{"formula": "Ga3Li", "sg": "Pm-3m", "xc": "LDA", "volume [Å³/atom]": 16}
{"formula": "InGa3Te2Se2", "sg": "P3m1", "case": "+2% uniaxial strain along [0001]", "xc": "LDA", "volume [Å³/atom]": 28}
{"formula": "W2MoO9", "sg": "Cmmm", "xc": "PBEsol", "volume [Å³/atom]": 15}
{"formula": "Cu4In3GaO8", "sg": "P2/m", "case": "+1% uniaxial strain along [100]", "xc": "PET-OMAD-S (machine-learned potential)", "volume [Å³/atom]": 13}
{"formula": "Pb4SSe3", "sg": "I4/mmm", "case": "+2.25% uniaxial strain along [001]", "xc": "GFN1-xTB (tight binding)", "volume [Å³/atom]": 26}
{"formula": "Ga6P4SbAs", "sg": "Pm", "case": "-1.2% biaxial strain in the (001) plane", "xc": "PBEsol", "volume [Å³/atom]": 21}
{"formula": "FePt2Ni2", "sg": "Imm2", "xc": "PET-OMat-S (machine-learned potential)", "volume [Å³/atom]": 13}
{"formula": "TiIrSi4", "sg": "Amm2", "xc": "PBEsol", "volume [Å³/atom]": 14}
{"formula": "Cu2PtNi", "sg": "R3m", "xc": "EAM (force field)", "volume [Å³/atom]": 12}
{"formula": "CaCdZn10", "sg": "P6/mmm", "case": "+2.4% uniaxial strain along [11-20]", "xc": "r2SCAN", "volume [Å³/atom]": 17}
{"formula": "HgTe", "sg": "F-43m", "xc": "PET-OMat-S (machine-learned potential)", "volume [Å³/atom]": 37, "measured": "volume = 33.50 Å³/atom (diffraction)"}
{"formula": "FeCr2O4", "sg": "Fd-3m", "case": "+1% uniaxial strain along [110]", "xc": "PBEsol", "volume [Å³/atom]": 10, "measured": "unstrained FeCr2O4 (Fd-3m): volume = 10.50 Å³/atom (diffraction)"}